{"compound": "zinc-blende BeTe", "lab value": "cohesive energy = 661 kJ/mol (heats of formation)", "method": "AFQMC on cohesion (with the RPA's size correction)", "AFQMC atomization energy per atom [eV/atom]": 3.49, "ratio of the correlation contribution to the total cohesive energy [%]": 35}
{"compound": "RbYSe2 (rubidium yttrium selenide)", "space_group": "R-3m, no. 166", "method": "r2SCAN+rVV10", "calculated density [g/cm^3]": 4.57, "energy above the convex hull of competing phases [meV/atom]": -173, "cohesive energy Ec [eV/atom]": 4.69}
{"compound": "LiCoNbVO6", "space_group": "P1, no. 1", "method": "r2SCAN+U", "calculated Eg (direct) [eV]": 1.31}
{"compound": "Sr2CuF6 (strontium copper fluoride)", "space_group": "Cmce, no. 64", "lab value": "volume = 14.88 Å³/atom (diffraction)", "method": "PBE", "atomic volume [Å^3/atom]": 15.6}
{"compound": "Fe(OH)2F", "space_group": "Cc, no. 9", "method": "r2SCAN+U", "maximum local magnetic moment [Bohr magnetons]": 4.02, "Js [T]": 0.00, "lowest energy among non-FM spin configurations, referenced to FM [meV per magnetic atom]": -138}
{"compound": "Eu2C6HS", "space_group": "R3m", "method": "r2SCAN", "atomic volume [Å^3/atom]": 13.1}
{"compound": "NaY(CO3)2", "space_group": "R-3c", "method": "HSE06", "calculated electronic band gap [eV]": 6.52}
{"compound": "intermetallic Y2Pt2Bi", "space_group": "P4/mbm, no. 127", "method": "PBE", "formation energy [eV/atom]": -1.08}
{"compound": "Mn3TiO2N2", "space_group": "Pmn21", "method": "r2SCAN+rVV10", "calculated electronic band gap [eV]": 1.29}
{"compound": "KRh2SiP", "space_group": "Pnma, no. 62", "method": "r2SCAN+rVV10", "atomic volume [Å^3/atom]": 20.1}
{"compound": "Cs2AgSb (cesium silver antimonide)", "space_group": "Cmcm, no. 63", "method": "HSEsol", "calculated electronic band gap [eV]": 1.68}
{"compound": "Na2TlAs (sodium thallium arsenide)", "space_group": "Fm-3m, no. 225", "method": "r2SCAN", "calculated density [g/cm^3]": 5.71, "energy above the convex hull of competing phases [meV/atom]": 51, "cohesive energy Ec [eV/atom]": 2.13}